Simulation summary

PBE0 gives a Ga dopant on an Al site in 2H-copper aluminum dioxide (site fraction 1/8) a theoretical widest gap near the Fermi level of 3.948 eV and a theoretical gap between filled and empty levels of 3.948 eV.
GGA-PBEsol gives a N dopant on an O site (site 2 of 6) in Ta<sub>3</sub>VO<sub>10</sub> [Amm2] (10% N doping) a lattice constant a of 7.157 Å, a lattice constant b of 7.071 Å, a lattice constant c of 9.405 Å, a mean distance from the doped site to its 2 nearest neighbours of 1.962 Å and a change in volume per atom of 3.948 %.
GGA-PBE gives a neutral Ti-on-Ni antisite defect in TiNiSi<sub>2</sub> [Pmmn] (periodic cell with 32 atoms) a density of states within about 0.4 eV of the Fermi level of 0.508 states/eV per atom.
rev-vdW-DF2 predicts that ordered CrSe<sub>0.5</sub>Te<sub>0.5</sub> [P4mm] has a density of states within about 0.2 eV of the Fermi level of 0.772 states/eV per atom, a mean Fermi velocity of 2.224 10⁵ m/s, a spin polarisation near the Fermi level of 47.10 % and a largest spin moment on one atom of 0.346 μB.
DFT-LDA predicts that the (010) surface of Cd4S3Se [Cm] (10.6 Å film) has a theoretical band gap of 1.44 eV.
GGA-PBEsol gives the (100) face of B11 TiCu (film 6.3 angstroms in thickness) a work function of 3.67 eV.
Measurements on CuO (C2/c) find a volume of 9.85 Å³/atom (diffraction). GGA-PBE gives copper monoxide [P4<sub>2</sub>/mmc] a volume of 11.2 Å³ per atom.
r²SCAN+D3(BJ)-ATM predicts that a neutral vacant Mg site (site 2 of 2) in ordered Mg<sub>0.6</sub>Zn<sub>0.4</sub>O [R-3m] (40-atom cell, chemical potentials of the pure elements) (remark: doubtful: it includes the strain energy of another functional's geometry) has a defect formation energy of 9.02 eV.
PBE+D3(BJ) predicts that CdI2-type platinic oxide has a hole mass (harmonic mean over directions) of 2.704 m_e.
GGA-PBEsol predicts that a neutral P-on-As antisite in Al2PAs [Cm] (under -3.6% of biaxial strain in the (11-20) plane ({110} on the underlying cubic axes), 36-atom cell) has a mean outward shift of the defect site's first shell of neighbours of -0.062 Å and a largest shift of a host atom of 0.064 Å.
GGA-PBEsol predicts that FeNiB [Ima2] has a volume of 8.6 Å³ per atom.
Measurements on SiC (phase not stated) find a mean surface energy of 2.8 J/m² (ceramic). non-SCC DFTB (tight binding) predicts that the (10-10) surface of SiC [P63/mmc] (12.4 Å film) has a surface energy of 1.43 J/m².
DFT-LDA gives a neutral Li vacancy (next to 4 N) in Li6FeNiN4 [I222] (24-atom cell) a density of states within about 0.4 eV of the Fermi level of 0.301 states/eV per atom, a spin polarisation near the Fermi level of 17.16 %, a net spin moment of the cell of 2.873 μB and a largest spin moment on one atom of 1.118 μB.
GGA-PBEsol predicts that nickeline (nickel monoarsenide) has a density of states within about 0.4 eV of the Fermi level of 0.565 states/eV per atom.
r²SCAN+SOC predicts that the (10-10) face of Zr<sub>2</sub>NbC<sub>2</sub>N [P-3m1] (film 8.4 angstroms in thickness) (remark: doubtful: it includes the strain energy of another functional's geometry) has a surface energy of 3.45 J/m².
PBE+D3(BJ) predicts that a sheet of MgNSe<sub>3</sub> [R-3] (layer count 1) has an electron affinity of 5.33 eV.